Calculated properties

Measurements on AlN (F-43m) find a highest zone-centre phonon of 646 cm⁻¹ (film, infrared spectroscopic ellipsometry). PBE predicts that zincblende aluminium nitride (remark: without LO-TO splitting) has a highest phonon wavenumber at q = 0 (without LO–TO splitting) of 636 1/cm.

PBEsol gives ordered SnS0.2Se0.8 [R-3m, no. 166] ((0001)-plane biaxial strain: +1%) a volume of 26.0 A^3/atom.

PBEsol gives CoFe4 [R-3m, no. 166] (remark: doubtful: it includes the strain energy of another functional's geometry) a formation energy of 0.00 eV/atom.

AM05 gives barium aluminum niobate [Fm-3m, no. 225] an isotropic aggregate VS of 4.165 km s⁻¹ and an elastic Debye temperature θD of 590.6 K.

SCAN predicts that AlIn2YO6 [R3, no. 146] (uniaxial [0001] strain of +0.8%) has a volume of 12.0 A^3/atom.

r²SCAN predicts that AlBaBO3F2 [P-62c, no. 190] (uniaxial [0001] strain of +1.5%) has an avg. transverse strain εT of -0.244 %.

PBEsol predicts that MgZnS2 [P4/mmm] (remark: doubtful) has a DOS within ~0.2 eV of EF of 0.044 states/eV per atom.

Experiment gives GaSe (phase not stated) a hole mass of 0.5 m_e (density-of-states, approximate value, p-type, Hall constant). PBE+D3(BJ) gives gamma-gallium(II) selenide [R3m, no. 160] a hole effective mass mh* harmonically averaged over directions of 0.205 m₀.

PBEsol predicts that MoW2NbSe8 [Pmm2, no. 25] has a DOS within ~0.4 eV of EF of 0.265 states/eV per atom.

PBEsol predicts that ordered PbZr0.5Ti0.5O3 [Pmm2, no. 25] (initial symmetry Pmm2) has a lattice constant a of 4.012 Å, a b-axis length of 7.941 Å, a cell parameter along the c axis of 4.264 Å, a density ρ of 7.940 g cm⁻³, a mean nearest-neighbor separation of 2.036 Å and a minimum pair distance r_min around Pb sites of 2.475 Å.

PET-OMat-S (machine-learned potential) predicts that Ta3SbO10 [Amm2, no. 38] has a minimum optical phonon frequency ω_min at the Γ point (imaginary modes negative) of 18.55 1/cm.

PBE gives BaCaZr2O6 [P4/mmm] a volume of 14.7 A^3/atom.

PBEsol gives Cu3O2Se [P-6m2, no. 187] (under 5 GPa) a lattice constant a of 3.413 Å, a cell parameter along the c axis of 15.23 Å, a density ρ of 6.520 g cm⁻³ and a mean nearest-neighbor separation of 1.917 Å.

PBE+D3(BJ) gives PtHfS2Se2 [P2/m, no. 10] (under +2.25% shear between [001] and [010]) an energy relative to the unstrained structure of 1.121 meV/atom and a shear stress τ of 0.762 GPa.

PBEsol gives BAlAsSb [Pmm2, no. 25] a volume of 20.5 A^3/atom.

PBE+D3(BJ) gives ordered Mg0.75Hg0.25O [Cmmm, no. 65] a formation energy of -2.20 eV/atom.